Computed values

Calculations on Cu (-0.8% biaxial strain in the (001) plane) with DFT (PBE) yield a cell volume per atom of 12.0 Å3/atom. Measurements on unstrained Cu (Fm-3m) find a volume of 11.81 Å³/atom (diffraction).

Calculations on Al1 La1 O4 Pb1 (#107) with DFT-LDA yield a cell volume per atom of 12.5 Å3/atom.